WRuO4 (space group Cmmm, orthorhombic), at 8 gigapascals | DFT-PBEsol | lattice constant a: 6.709 Å | lattice constant b: 6.779 Å | lattice constant c: 2.748 Å | density: 9.270 g/cm³ | mean distance to the nearest neighbour: 1.936 Å | mean distance from the Ru site to its 6 nearest neighbours: 1.985 Å
TiV2NbO8 (space group Pmmm), +0.8% uniaxial strain along [100] | DFT-PBE | lattice constant a: 2.980 Å | lattice constant b: 6.559 Å | lattice constant c: 6.618 Å | density: 4.758 g/cm³ | mean distance to the nearest neighbour: 1.978 Å | shortest distance from O to its first shell of neighbours: 1.969 Å
Co2SbAsS2 (space group P21, monoclinic), ε_biax = +0.8% in the (001) plane | DFT-PBE | lattice constant a: 5.762 Å | lattice constant b: 5.766 Å | lattice constant c: 5.710 Å | density: 6.630 g/cm³ | mean distance to the nearest neighbour: 2.344 Å | shortest distance from As to its first shell of neighbours: 2.393 Å
Li2TaNbO6 (space group C2), +3.6% uniaxial strain along [010] | DFT-PBEsol | lattice constant a: 4.979 Å | lattice constant b: 9.940 Å | lattice constant c: 5.042 Å | density: 5.195 g/cm³ | mean distance to the nearest neighbour: 1.970 Å | shortest distance from Li to its first shell of neighbours: 2.035 Å
ZrSi3C2Ge2 (space group P3m1, trigonal) | DFT-PBEsol | lattice constant a: 3.116 Å | lattice constant c: 14.00 Å | density: 4.863 g/cm³ | mean distance to the nearest neighbour: 2.128 Å | shortest distance from Zr to its first shell of neighbours: 2.671 Å | longest distance from Zr to its first shell of neighbours: 3.116 Å
RbCaInP2 (space group P-4m2) | DFT-PBEsol | lattice constant a: 4.621 Å | lattice constant c: 7.791 Å | density: 3.018 g/cm³ | mean distance to the nearest neighbour: 2.855 Å | shortest distance from P to its first shell of neighbours: 2.727 Å | longest distance from P to its first shell of neighbours: 2.727 Å
BaCrOF4 (space group Fdd2, orthorhombic) | PBE+U | lattice constant a: 7.987 Å | lattice constant b: 27.70 Å | lattice constant c: 7.513 Å
Li2MnF4 (space group Cmmm, orthorhombic) | DFT-PBEsol | lattice constant a: 5.738 Å | lattice constant b: 8.600 Å | lattice constant c: 3.173 Å | density: 3.071 g/cm³ | mean distance to the nearest neighbour: 1.892 Å | shortest distance from Li to its first shell of neighbours: 1.839 Å
GaAl2Sb3 (space group P3m1, trigonal), at 3 gigapascals | DFT-PBEsol | lattice constant a: 4.278 Å | lattice constant c: 10.47 Å | density: 4.892 g/cm³ | mean distance to the nearest neighbour: 2.615 Å | shortest distance from Al to its first shell of neighbours: 2.620 Å | longest distance from Al to its first shell of neighbours: 2.629 Å
corundum-type In2O3 (space group R-3c), +2% biaxial strain in the (0001) plane | DFT-PBEsol | lattice constant a: 5.617 Å | lattice constant c: 14.21 Å | density: 7.122 g/cm³ | mean distance to the nearest neighbour: 2.149 Å | shortest distance from In to its first shell of neighbours: 2.149 Å | longest distance from In to its first shell of neighbours: 2.272 Å [measured: unstrained In2O3 (corundum type, R-3c): a = 5.49, c = 14.52 Å; unstrained In2O3 (α, corundum, R-3c): density 7.3115 g/cm³]
ordered Sn0.5Ge0.5O2 (space group I-4m2, tetragonal), ε_[001] = -1.2%, uniaxial | DFT-PBE | lattice constant a: 3.937 Å | lattice constant c: 9.699 Å | density: 5.641 g/cm³ | mean distance to the nearest neighbour: 1.942 Å | shortest distance from Ge to its first shell of neighbours: 1.872 Å | longest distance from Ge to its first shell of neighbours: 1.997 Å
Cs2KCrF7 (space group P4/mbm) | PBE+U | lattice constant a: 8.407 Å | lattice constant c: 6.335 Å
ordered Sn0.25Ge0.75 (space group P63mc, hexagonal), ε_[0001] = -1.5%, uniaxial | DFT-r2SCAN | lattice constant a: 4.183 Å | lattice constant c: 13.49 Å | density: 5.469 g/cm³ | mean distance to the nearest neighbour: 2.493 Å | shortest distance from Ge to its first shell of neighbours: 2.430 Å | longest distance from Ge to its first shell of neighbours: 2.644 Å
4H-SiC, ε_biax = +0.75% in the (0001) plane | DFT (LDA) | lattice constant a: 3.089 Å | lattice constant c: 10.02 Å | density: 3.216 g/cm³ | mean distance to the nearest neighbour: 1.886 Å | shortest distance from C to its first shell of neighbours: 1.883 Å | longest distance from C to its first shell of neighbours: 1.889 Å [measured: unstrained SiC (4H, P63mc): a = 3.08 Å (may contain about 1 at% Al, X-ray diffraction), density 3.2 g/cm³]
ThMoB4 (space group Cmmm, orthorhombic) | DFT-r2SCAN | lattice constant a: 7.492 Å | lattice constant b: 9.624 Å | lattice constant c: 3.787 Å | density: 9.031 g/cm³ | mean distance to the nearest neighbour: 2.057 Å [measured: a = 7.481, b = 9.658, c = 3.771 Å (diffraction, on the paper's own axes), density 9.05 g/cm³ (X-ray density, X-ray diffraction)]
SnSi2Ge3 (space group P3m1), +2% biaxial strain in the (0001) plane | DFT-PBEsol | lattice constant a: 4.129 Å | lattice constant c: 9.877 Å | density: 4.472 g/cm³ | mean distance to the nearest neighbour: 2.444 Å | shortest distance from Ge to its first shell of neighbours: 2.389 Å | longest distance from Ge to its first shell of neighbours: 2.646 Å
Ti3V2CN4 (space group R3m, rhombohedral), at 3 gigapascals | DFT-PBEsol | lattice constant a: 2.937 Å | lattice constant c: 35.96 Å | density: 5.814 g/cm³ | mean distance to the nearest neighbour: 2.065 Å | shortest distance from N to its first shell of neighbours: 2.046 Å | longest distance from N to its first shell of neighbours: 2.106 Å
CrW3C2N2 (space group Fmm2, orthorhombic) | DFT-PBEsol | lattice constant a: 5.542 Å | lattice constant b: 5.666 Å | lattice constant c: 9.851 Å | density: 14.07 g/cm³ | mean distance to the nearest neighbour: 2.133 Å | shortest distance from N to its first shell of neighbours: 2.142 Å
Ti8C5 (space group R-3m, rhombohedral) | DFT-PBE | lattice constant a: 6.135 Å | lattice constant c: 14.88 Å | density: 4.552 g/cm³ | mean distance to the nearest neighbour: 2.116 Å [measured: a = 6.115, c = 14.9 Å (trigonal ordered)]
ordered Ge0.5Si0.5C (space group Pmm2, orthorhombic) | DFT-PBEsol | lattice constant a: 2.558 Å | lattice constant b: 3.437 Å | density: 4.455 g/cm³ | mean distance to the nearest neighbour: 1.775 Å
CaCeRu2O6 (space group R32, rhombohedral), at 2 gigapascals | DFT-PBEsol | lattice constant a: 5.600 Å | lattice constant c: 12.43 Å | density: 7.058 g/cm³ | mean distance to the nearest neighbour: 2.047 Å | mean distance from the Ru site to its 6 nearest neighbours: 2.000 Å
Ba3ZrTi2O9 (space group P4mm, tetragonal), ε_biax = +0.75% in the (001) plane | DFT-PBEsol | lattice constant a: 4.084 Å | lattice constant c: 12.04 Å | density: 6.146 g/cm³ | mean distance to the nearest neighbour: 2.160 Å | shortest distance from O to its first shell of neighbours: 1.915 Å | longest distance from O to its first shell of neighbours: 2.113 Å
ordered InP0.75As0.25 (space group Cm, monoclinic), ε_biax = +1% in the (001) plane | DFT-r2SCAN | lattice constant a: 15.76 Å | lattice constant b: 4.247 Å | lattice constant c: 7.252 Å | density: 4.875 g/cm³ | mean distance to the nearest neighbour: 2.574 Å | shortest distance from In to its first shell of neighbours: 2.562 Å
Pb2TiVO6 (space group Pmm2, orthorhombic) | DFT (LDA) | lattice constant a: 3.847 Å | lattice constant b: 7.697 Å | lattice constant c: 3.848 Å | density: 8.879 g/cm³ | mean distance to the nearest neighbour: 2.066 Å